A neutral iron-site vacancy in ScFe₄Ga (space group F4̄3m) (cell size N_atoms = 24) was studied in hybrid DFT (HSE06), where its density of states within about 0.4 eV of the Fermi level equals 0.397 states/eV per atom, its spin polarisation near the Fermi level equals -23.96 %, its net spin moment of the cell equals 40.13 μB and its largest spin moment on one atom equals 3.111 μB. Within r²SCAN+SOC, tI32-BaGe₃ is found to have a density of states within about 0.4 eV of the Fermi level of 0.405 states/eV per atom. Within HSE06+D3(BJ), Ta₂Mo₆Se₁₅Cl (space group Cm) is found to have a density of states within about 0.4 eV of the Fermi level of 0.260 states/eV per atom. ZrNb₂MoS₈ (space group P3m1) was studied in hybrid DFT (HSE06), where its density of states within about 0.4 eV of the Fermi level equals 0.198 states/eV per atom, its spin polarisation near the Fermi level equals -46.78 % and its largest spin moment on one atom equals 0.586 μB. Within DFT (LDA), HfZrTiTe₆ (space group Cm) is found to have a density of states within about 0.4 eV of the Fermi level of 0.431 states/eV per atom. As measured, FePt3 (Pm-3m) has an ordered moment of 3.3 μB (for Fe, neutron diffraction). FePt₃ (space group P4/mmm) was studied in DFT-PBEsol, where its density of states within about 0.4 eV of the Fermi level equals 0.926 states/eV per atom and its largest spin moment on one atom equals 3.301 μB. An arsenic-for-silicon substitution in CoNi₃Si₈ (space group Fmmm) (1 out of 16) was studied in DFT-PBEsol, where its density of states within about 0.4 eV of the Fermi level equals 0.228 states/eV per atom. Within HSEsol, a phosphorus-for-sulfur substitution in Pd₂InS₃ (space group P3̄m1) (1 out of 18) is found to have a density of states within about 0.4 eV of the Fermi level of 0.238 states/eV per atom.